Calculated properties

| Crystal | Space group | Functional | Bulk modulus [GPa] | lab value |
|---|---|---|---|---|
| ε1-copper germanide | #59 | GGA-PBEsol | 149 | - |
| Zr₄B₆S | #187 | r²SCAN | 219 | - |
| Be₂B₃N₇ | #189 | r2SCAN+rVV10 | 128 | - |
| V₃BN | #62 | r²SCAN | 279 | - |
| Ba3PtS2 | I4/mmm | r²SCAN | 43 | - |
| V₂Si₂O₇ | #162 | r2SCAN+U | 166 | - |
| FeNbO4 | Pbcn | r2SCAN+U | 184 | - |
| CuZnAsO₄ | #146 | r2SCAN+U | 93 | - |
| ErNiO3 | P21/c | r2SCAN+U | 200 | - |
| TaVO₄ | #88 | r2SCAN+U | 227 | - |
| AlTi₂O₄N | #63 | r²SCAN | 205 | - |
| Ac2CuO4 | I4/mmm | r2SCAN+U | 126 | - |
| Cs₂KSc(BO₃)₂ | #4 | r²SCAN | 34 | - |
| CdZnInOF5 | P21/c | r2SCAN+rVV10 | 71 | - |
| Ir3Bi2S2 | R-3m | r²SCAN | 114 | - |
| ReRu₂Al₃Ge₂ | #123 | r²SCAN | 204 | - |
| Mg3As2 | Fdd2 | r2SCAN+rVV10 | 55 | - |
| ScNiZn | #63 | r²SCAN | 115 | - |
| DyCu₂Si₂ | #139 | r²SCAN | 127 | - |
| ScVC₂ | #187 | r²SCAN | 209 | - |
| SrThV2O8 | Pc | r²SCAN | 87 | - |
| SrCaCo₂N₂ | #123 | r²SCAN | 96 | - |
| ZrGeO4 | I41/a | r2SCAN+rVV10 | 234 | bulk modulus = 238 GPa (high-pressure angle-dispersive powder X-ray diffraction) |
| Ba₃O | #193 | r2SCAN+rVV10 | 16 | - |
| Ba122 (BaFe₂As₂) | #139 | r²SCAN | 60 | bulk modulus = 65.7 GPa (tetragonal ThCr2Si2-type, 300 K, high-pressure synchrotron powder XRD) |
| Na₁₆In₄GeTe₁₂ | #197 | r²SCAN | 20 | - |
| Sr₂ScGaO₅ | #46 | r²SCAN | 122 | - |
| Y₅Pd₂Bi | #140 | r²SCAN | 66 | - |
| iron tungstate (FeWO₄) | #13 | r²SCAN | 135 | bulk modulus = 136 GPa (powder, high-pressure XRD to 20 GPa) |
| BeGeF6 | R-3 | r²SCAN | 62 | - |
| TaV₃O₈ | #71 | r2SCAN+U | 244 | - |
| Ba₂AuP | #63 | r2SCAN+rVV10 | 33 | - |